{"compound": "CsAu3Se2", "space_group": "P-3m1", "method": "r2SCAN+rVV10", "lowest zone-centre optical mode frequency [cm-1]": 42, "highest Γ-point phonon frequency including LO–TO splitting [cm-1]": 245}
{"compound": "SrZn2N2", "space_group": "P-3m1, No. 164", "method": "r²SCAN", "mass density [g/cm^3]": 6.10, "energy relative to the most stable decomposition products [meV per atom]": -24, "cohesive energy [eV per atom]": 3.29}
{"compound": "Cu3PSe3S", "space_group": "Pmn21", "method": "DD-r2SCANH with spin-orbit coupling", "offset of the lowest direct gap above the band gap computed with DD-r²SCANH [eV]": 0.00}
{"compound": "Na2HgGe", "space_group": "Cmcm, No. 63", "system": "element: Na", "method": "PET-OMAD, harmonic, on a structure that the potential relaxed and DFT didn't", "MLIP-predicted per-axis RMS thermal displacement of Na atoms at 298 K [Å]": 0.177}
{"compound": "LiYRuH6", "space_group": "F-43m, No. 216", "method": "r2SCAN, for one domain at 0 K", "absolute value of the piezoelectric charge constant d_33 along the c axis [pC/N]": 0.0}
{"compound": "Tl3OBr", "space_group": "P6_3/mmc, No. 194", "method": "r2SCAN+rVV10", "m_h* along the heaviest direction [m0]": 0.88, "splitting between the top two valence bands at the VBM [eV]": 0.51, "minimum energy separation to the next conduction band for states near the CBM [eV]": 0.31, "smallest separation ΔE_min to the next band for near-edge hole states [eV]": 0.42, "abs(E_c↑ − E_c↓) [eV]": 0.00, "depth of the highest opposite-spin valence state below the valence band maximum [eV]": 0.00}
{"compound": "NaS (sodium disulfide)", "space_group": "Pmm2, No. 25", "method": "r²SCAN", "mass density [g/cm^3]": 1.69, "cohesive energy [eV per atom]": 2.90, "experiment": "NaS (α, Na2O2 type, P-62m): density 2.01 g/cm³"}
{"compound": "KSnSeCl", "space_group": "Pmn21", "method": "r2SCAN+rVV10", "remark": "or more", "electron effective mass in the heaviest direction [m0]": 50, "m_h* along the heaviest direction [m0]": 50}
{"compound": "SrCa(TeO3)2", "space_group": "P2_1/c, No. 14", "method": "r²SCAN", "energy relative to the most stable decomposition products [meV per atom]": 29}
{"compound": "Li2HgAl", "space_group": "F-43m, No. 216", "method": "PBEsol", "mass density [g/cm^3]": 6.26, "DOS at E_F [per eV per atom]": 0.24}
{"compound": "Co3AuN", "space_group": "Pm-3m, No. 221", "method": "phonons alone in PBEsol, with the spins held in order, at 300 K", "phonon-limited electrical resistivity at 300 K [micro-ohm cm]": 19.63, "electron mean free path due to electron-phonon scattering at 300 K [nm]": 11.7}
{"compound": "B2 TiRu", "space_group": "Pm-3m, No. 221", "method": "r2SCAN, from the optical spectrum", "ħω_p (Drude) [eV]": 4.73}
{"compound": "Ti4N3", "space_group": "R-3m", "method": "r²SCAN", "E_f [eV per atom]": -1.75}
{"compound": "K2Na6Ni3Ga4", "space_group": "P-3m1", "method": "r2SCAN+rVV10, for the best-conducting or the mean polarisation", "remark": "above a zero of ε1 at 3.74 eV that is too damped to count", "lowest plasmon energy ħω_p (highest-conductivity or averaged polarization) [eV]": 5.59}
{"compound": "CsHg5Cl11", "space_group": "C2/m, No. 12", "method": "r2SCAN+rVV10", "E_f [eV per atom]": -1.05}
{"compound": "NaAlF4 (sodium tetrafluoroaluminate)", "space_group": "R-3m, No. 166", "method": "r²SCAN", "cell volume per atom [Å^3/atom]": 13.4, "experiment": "NaAlF4 (Cmcm): volume 11.86 Å³/atom (293 K, diffraction)"}
{"compound": "NaScS2", "space_group": "I4_1/amd, No. 141", "method": "HSE06", "computed smallest direct gap [eV]": 2.50}
{"compound": "delafossite copper gallium oxide", "space_group": "R-3m, No. 166", "system": "gap: HSE06, wavelength: 290, thickness: 500", "method": "r2SCAN+rVV10 with independent particles and HSE06's gap, where absorption reaches 1 per μm", "remark": "by direct transitions alone, 1.93 eV above the indirect gap", "absorption onset (α = 1 μm⁻¹) [eV]": 4.43}
{"compound": "SnBrF", "space_group": "Pnma", "system": "gap: HSE06", "method": "the Bethe-Salpeter equation (on r2SCAN's bands)", "E_b^BSE (lowest singlet exciton) [eV]": 0.342, "energy of the first bright exciton relative to the lowest singlet exciton [meV]": 0.000, "total oscillator strength f_tot of the first bright exciton [per nm³]": 0.55, "lowest bright exciton oscillator strength for optimally polarised light [per nm³]": 1.7}
{"compound": "LaMgCuP2", "space_group": "P3m1, No. 156", "method": "HSE06", "computed smallest direct gap [eV]": 1.83}
{"compound": "CaGa2Al2", "space_group": "I4/mmm, No. 139", "method": "PBEsol", "resistivity of a square wire of width 8 nm at 300 K [micro-ohm cm]": 31.6}
{"compound": "LiCaBi2I", "space_group": "P4/nmm, No. 129", "method": "r2SCAN+rVV10, from the optical spectrum", "ħω_p (Drude) [eV]": 6.14}
{"compound": "YSiB", "space_group": "Pmmm, No. 47", "method": "r²SCAN", "E_f [eV per atom]": -0.67}
{"compound": "LiBO2 (lithium metaborate)", "space_group": "I-42d, No. 122", "method": "r2SCAN+rVV10", "computed band gap [eV]": 8.08, "experiment": "LiBO2 (P21/c): optical gap 7.56 eV (vacuum-UV transmission cutoff)"}
{"compound": "PdH (palladium hydride)", "space_group": "P6_3/mmc, No. 194", "method": "r²SCAN", "E_f [eV per atom]": -0.04}
{"compound": "RbCaBr3", "space_group": "Pnma", "method": "r2SCAN+rVV10", "E_f [eV per atom]": -2.21}
{"compound": "CsKAu", "space_group": "Pnma, No. 62", "method": "LDA", "E_f [eV per atom]": -0.15}
{"compound": "Cs4CaMg3F12", "space_group": "R-3m, No. 166", "method": "r²SCAN", "net spin moment [μ_B/atom]": 0.00}
{"compound": "Ti2MoPt", "space_group": "Fm-3m, No. 225", "method": "r²SCAN", "mass density [g/cm^3]": 10.48, "energy relative to the most stable decomposition products [meV per atom]": -72, "cohesive energy [eV per atom]": 5.87, "DOS at E_F [per eV per atom]": 0.35}
{"compound": "RbAlSi", "space_group": "P4/nmm", "method": "r²SCAN", "cell volume per atom [Å^3/atom]": 27.1}
{"compound": "Li2CdB2", "space_group": "P-6m2, No. 187", "method": "r²SCAN", "mass density [g/cm^3]": 3.78, "energy relative to the most stable decomposition products [meV per atom]": 59, "cohesive energy [eV per atom]": 3.52, "DOS at E_F [per eV per atom]": 0.19}
{"compound": "YCd2", "space_group": "P6/mmm, No. 191", "method": "PBEsol", "phonon-limited electrical resistivity at 300 K in the lowest-resistivity direction [micro-ohm cm]": 20.03, "ρ_max/ρ_min over crystal directions": 1.39, "electron-phonon resistivity at 77 K in the Ziman approximation [micro-ohm cm]": 5.31, "phonon-limited temperature coefficient of resistivity α (300 K) [% per K]": 0.34, "Drude scattering time τ at 300 K [fs]": 7.3, "ħω_p (PBEsol) [eV]": 5.23}